Q: What does GGA-PBE give for Pb2NbRuO6 (space group P4/mmm) (-2.25% biaxial (001) strain at constant perpendicular cell length)?
A: The DOS near E_F (about ±0.2 eV) is 0.263 states/eV per atom, the spin polarization P close to the Fermi level is -42.75 %, the largest on-site spin moment is 0.812 μB, the strain energy is 19.94 meV per atom and the mean in-plane stress (negative in compression) is -10.94 GPa.

Q: What does PW91 give for RuNi3Ge4 (space group Pm)?
A: The DOS near E_F (about ±0.2 eV) is 0.289 states/eV per atom.

Task: estimate the GGA-PBE result for CoPt2Al (space group P3m1) (at 10 gigapascals).
Answer: DOS near E_F (about ±0.2 eV) 0.948 states/eV per atom, Fermi-surface average of v_F 3.152 10⁵ m/s, spin polarization P close to the Fermi level -39.50 % and largest on-site spin moment 1.115 μB

Task: estimate the PW91 result for GaAlNAs (space group Pmm2) (-0.75% uniaxial strain along [100]).
Answer: DOS near E_F (about ±0.2 eV) 0.129 states/eV per atom

Task: estimate the PBE+D3(BJ) result for Hf2Se3Te (space group P3m1).
Answer: DOS near E_F (about ±0.2 eV) 0.174 states/eV per atom, directionally averaged bare plasma frequency 1.891 eV, unscreened plasma energy in the basal plane 2.279 eV, orientationally averaged ρλ figure of merit 65.61 10⁻¹⁶ Ω m² and ρ_0λ within the basal plane 46.08 10⁻¹⁶ Ω m²

Task: estimate the r²SCAN result for zirconium monoarsenide (space group Fm-3m) (+1% biaxial strain parallel to (001)).
Answer: DOS near E_F (about ±0.2 eV) 0.508 states/eV per atom and Fermi-surface average of v_F 7.323 10⁵ m/s

Q: What does DFT-LDA give for ZrVS4 (space group P-3m1) (+1% biaxial strain parallel to (0001)) (remark: doubtful)?
A: The DOS near E_F (about ±0.2 eV) is 0.360 states/eV per atom and the spin polarization P close to the Fermi level is 70.36 %.

Q: What does rVV10 give for bcc tungsten (-4.5% biaxial strain parallel to (001))?
A: The DOS near E_F (about ±0.2 eV) is 0.511 states/eV per atom, the Fermi-surface average of v_F is 7.910 10⁵ m/s, the strain energy is 121.6 meV per atom and the mean in-plane stress (negative in compression) is -26.77 GPa.

Q: What does DFT-LDA give for MgCu4S5 (space group I-4)?
A: The DOS near E_F (about ±0.2 eV) is 0.725 states/eV per atom.

Q: What does r²SCAN give for Ta2Nb4CN2 (space group C2) (+1% [001] uniaxial strain)?
A: The DOS near E_F (about ±0.2 eV) is 0.306 states/eV per atom, the strain energy is 1.545 meV per atom and the tension-positive uniaxial stress is 3.689 GPa.

Task: estimate the LAK result for In4AsN3 (space group Cm).
Answer: DOS near E_F (about ±0.2 eV) 0.080 states/eV per atom

Q: What does LAK give for In2AlNSb2 (space group I-4m2) (-3% biaxial (001) strain at constant perpendicular cell length)?
A: The DOS near E_F (about ±0.2 eV) is 0.192 states/eV per atom, the strain energy is 23.49 meV per atom and the mean in-plane stress (negative in compression) is -4.596 GPa.

Task: estimate the r²SCAN result for Mg2TlIn (space group F-43m).
Answer: DOS near E_F (about ±0.2 eV) 0.382 states/eV per atom

Task: estimate the SCAN result for zinc tin nitride (space group Ima2) (in the ZnGeN2 lattice) (remark: doubtful).
Answer: DOS near E_F (about ±0.2 eV) 0.075 states/eV per atom

Q: What does revPBE give for Co4GeSi (space group P-6m2) (at 6 gigapascals)?
A: The DOS near E_F (about ±0.2 eV) is 0.932 states/eV per atom.

Q: What does GGA-PBEsol give for Heusler LiAg2In (space group Fm-3m)?
A: The DOS near E_F (about ±0.2 eV) is 0.270 states/eV per atom, the Fermi-surface average of v_F is 12.66 10⁵ m/s, the polycrystalline shear modulus in the Voigt-Reuss-Hill approximation is 21.18 GPa, the polycrystalline Young's modulus (Hill) is 58.21 GPa, the elastic stiffness constant C11 is 84.55 GPa and the elastic stiffness constant C12 is 73.06 GPa.

Q: What does GGA-PBE give for CoPt (space group Pm-3m)?
A: The DOS near E_F (about ±0.2 eV) is 1.665 states/eV per atom, the spin polarization P close to the Fermi level is -86.80 % and the largest on-site spin moment is 1.970 μB.
When CoPt (P4/mmm) is measured, the ordered moment is 1.7 μB (for Co, on a powder).

Q: What does GGA-PBEsol give for SnSb2Se2Te2 (space group R-3m)?
A: The DOS near E_F (about ±0.2 eV) is 0.222 states/eV per atom.

Q: What does GGA-PBEsol give for Ga2NP (space group P3m1) (-3.6% biaxial strain in the (0001) plane, other dimensions held)?
A: The DOS near E_F (about ±0.2 eV) is 0.086 states/eV per atom, the strain energy is 35.75 meV per atom and the mean in-plane stress (negative in compression) is -11.00 GPa.

Q: What does GGA-PBE give for cubic titanium hydride (-2.25% biaxial strain parallel to (110))?
A: The DOS near E_F (about ±0.2 eV) is 0.447 states/eV per atom, the strain energy is 0.011 meV per atom and the mean in-plane stress (negative in compression) is -2.028 GPa.

Q: What does r2SCAN+rVV10 give for Ca2TiFeO6 (space group P4/mmm)?
A: The DOS near E_F (about ±0.2 eV) is 0.252 states/eV per atom, the spin polarization P close to the Fermi level is -70.13 % and the largest on-site spin moment is 2.438 μB.

Q: What does GGA-PBE give for orthorhombic nickel germanide?
A: The DOS near E_F (about ±0.2 eV) is 0.322 states/eV per atom.

Task: estimate the r²SCAN result for CoRu (space group Pm-3m) (in the CoFe lattice).
Answer: DOS near E_F (about ±0.2 eV) 1.324 states/eV per atom, Fermi-surface average of v_F 4.208 10⁵ m/s, spin polarization P close to the Fermi level 15.80 % and largest on-site spin moment 1.937 μB

Task: estimate the GGA-PBEsol result for GeBiInTe4 (space group I-4m2) (at 8 gigapascals) (remark: doubtful).
Answer: DOS near E_F (about ±0.2 eV) 0.269 states/eV per atom

Task: estimate the GGA-PBE result for TlNaO (space group P4/nmm).
Answer: DOS near E_F (about ±0.2 eV) 0.303 states/eV per atom

Q: What does r2SCAN+rVV10 give for Pt3PdGe2Si2 (space group Pm)?
A: The DOS near E_F (about ±0.2 eV) is 0.231 states/eV per atom.

Task: estimate the GGA-PBEsol result for PtTl4 (space group Im-3m) (at 3 gigapascals).
Answer: DOS near E_F (about ±0.2 eV) 0.561 states/eV per atom

Q: What does GGA-PBE give for TaP (space group P-6m2) (on the lattice of MoP)?
A: The DOS near E_F (about ±0.2 eV) is 0.154 states/eV per atom and the Fermi-surface average of v_F is 4.518 10⁵ m/s.

Q: What does GGA-PBEsol give for Rh2CdSn (space group Fm-3m) (in the Rh2CuSn lattice)?
A: The DOS near E_F (about ±0.2 eV) is 0.550 states/eV per atom and the Fermi-surface average of v_F is 4.097 10⁵ m/s.

Task: estimate the DFT-LDA result for HfSeTe (space group P3m1).
Answer: DOS near E_F (about ±0.2 eV) 0.236 states/eV per atom and Fermi-surface average of v_F 4.258 10⁵ m/s

Q: What does optB88-vdW give for WSiC2 (space group P6_3mc) (-1.5% [11-20] uniaxial strain)?
A: The DOS near E_F (about ±0.2 eV) is 0.366 states/eV per atom.

Q: What does GGA-PBE give for Fe2Ni2O (space group Cmmm) (+1.5% [001] uniaxial strain)?
A: The DOS near E_F (about ±0.2 eV) is 0.712 states/eV per atom, the spin polarization P close to the Fermi level is -60.13 % and the largest on-site spin moment is 2.953 μB.